{"compound": "Sr9In2As6Te3", "space_group": "Aem2", "method": "HSE06 hybrid DFT", "calculated min. direct gap [eV]": 1.49, "calculated band-gap energy (incl. SOC) [eV]": 1.38}
{"compound": "I₂LuO₂Pr", "space_group": "P4mm, No. 99", "method": "HSE06 hybrid DFT", "remark": "4f levels left out", "calculated min. direct gap [eV]": 4.38, "calculated band-gap energy (incl. SOC) [eV]": 4.01}
{"compound": "NaSr3BiSe2", "space_group": "C2", "method": "r2SCAN meta-GGA", "calculated min. direct gap [eV]": 1.44}
{"compound": "Nb₃O₁₀V", "space_group": "P4̄, No. 81", "method": "HSE06 hybrid DFT", "calculated min. direct gap [eV]": 3.56}
{"compound": "6H-AlN", "space_group": "P6₃mc, No. 186", "method": "HSE06 hybrid DFT", "calculated min. direct gap [eV]": 5.56, "measured": "AlN (F-43m): smallest direct gap 5.93 eV (film, spectroscopic ellipsometry)"}
{"compound": "GaKSiTe₄", "space_group": "P4/nbm, No. 125", "method": "HSE06 hybrid DFT", "calculated min. direct gap [eV]": 1.22}
{"compound": "Ba₃MgO₆Zn₂", "space_group": "P3₁12, No. 151", "method": "HSE06 hybrid DFT", "calculated min. direct gap [eV]": 4.29}
{"compound": "Cs₂H₃N", "space_group": "Pnna, No. 52", "method": "HSE06 hybrid DFT", "calculated min. direct gap [eV]": 3.58, "calculated band-gap energy (incl. SOC) [eV]": 3.51, "calculated density [g cm⁻³]": 3.26, "ΔE vs. competing phases [meV atom⁻¹]": 17}
{"compound": "AsCu₃S₄", "space_group": "Pmn2₁, No. 31", "method": "HSE06 hybrid DFT", "calculated min. direct gap [eV]": 0.94, "calculated band-gap energy (incl. SOC) [eV]": 0.94, "measured": "smallest direct gap 1.44 eV (optical and photocurrent spectra), band gap 1.24 eV"}
{"compound": "ilmenite-type MgO₃Sn", "space_group": "R3̄, No. 148", "method": "HSE06 hybrid DFT", "calculated min. direct gap [eV]": 4.82, "calculated band-gap energy (incl. SOC) [eV]": 4.59, "calculated density [g cm⁻³]": 5.64, "ΔE vs. competing phases [meV atom⁻¹]": 15, "measured": "MgO3Sn (phase not stated): optical gap 3.38 eV (film, direct allowed, spray-deposited from 1:1 Mg:Sn solution, annealed at 500 C, Tauc plot)"}
{"compound": "Mo₂Nb₂O₁₁", "space_group": "P2₁2₁2, No. 18", "method": "HSE06 hybrid DFT", "calculated min. direct gap [eV]": 3.35}
{"compound": "Ac₂O₄Zn", "space_group": "P4₂/ncm, No. 138", "method": "HSE06 hybrid DFT", "calculated min. direct gap [eV]": 2.83, "calculated band-gap energy (incl. SOC) [eV]": 2.86}
{"compound": "AlLi₄LuN₆SiSr₂", "space_group": "Cm, No. 8", "method": "HSEsol", "calculated min. direct gap [eV]": 3.82, "calculated band-gap energy (incl. SOC) [eV]": 3.50, "calculated density [g cm⁻³]": 4.68, "ΔE vs. competing phases [meV atom⁻¹]": 71}
{"compound": "ZnSiN2", "space_group": "P3m1", "method": "HSE06 hybrid DFT", "calculated min. direct gap [eV]": 4.13, "calculated density [g cm⁻³]": 5.57, "ΔE vs. competing phases [meV atom⁻¹]": 416}
{"compound": "Ag4O2N2S", "space_group": "Pna21", "method": "r2SCANh", "calculated min. direct gap [eV]": 1.75, "calculated band-gap energy (incl. SOC) [eV]": 1.75, "calculated density [g cm⁻³]": 6.41, "ΔE vs. competing phases [meV atom⁻¹]": 403}
{"compound": "CuInS₄Si", "space_group": "Cmcm, No. 63", "method": "HSE06 hybrid DFT", "calculated min. direct gap [eV]": 0.83, "calculated band-gap energy (incl. SOC) [eV]": 0.84}
{"compound": "orthorhombic BaF₂", "space_group": "Pnma, No. 62", "method": "HSE06 hybrid DFT", "calculated min. direct gap [eV]": 9.12, "measured": "BaF2 (Fm-3m): smallest direct gap 11.0 eV (far-UV reflectance)"}
{"compound": "BaO₈RuS₂", "space_group": "C2/m, No. 12", "method": "HSEsol", "calculated min. direct gap [eV]": 3.52, "calculated band-gap energy (incl. SOC) [eV]": 3.51, "calculated density [g cm⁻³]": 4.38, "ΔE vs. competing phases [meV atom⁻¹]": 52}
{"compound": "K5Pb3CuI12", "space_group": "P1", "method": "HSEsol", "calculated min. direct gap [eV]": 3.29, "calculated density [g cm⁻³]": 4.12, "ΔE vs. competing phases [meV atom⁻¹]": 33}
{"compound": "Li₁₂Mo₅O₂₄W", "space_group": "P1, No. 1", "method": "HSE06 hybrid DFT", "calculated min. direct gap [eV]": 6.20, "calculated density [g cm⁻³]": 3.29}
{"compound": "IrLaO₆Rb₃", "space_group": "R3̄c, No. 167", "method": "r2SCAN meta-GGA", "calculated min. direct gap [eV]": 1.02}
{"compound": "CuO₅V₂", "space_group": "P1̄, No. 2", "method": "HSE06 hybrid DFT", "calculated min. direct gap [eV]": 1.24}
{"compound": "GeSiO4", "space_group": "P3121", "method": "HSE06 hybrid DFT", "calculated min. direct gap [eV]": 6.61, "calculated band-gap energy (incl. SOC) [eV]": 6.51}
{"compound": "KNaO₄Ti", "space_group": "C2/c, No. 15", "method": "HSE06 hybrid DFT", "calculated min. direct gap [eV]": 4.65, "calculated density [g cm⁻³]": 3.05, "ΔE vs. competing phases [meV atom⁻¹]": 106}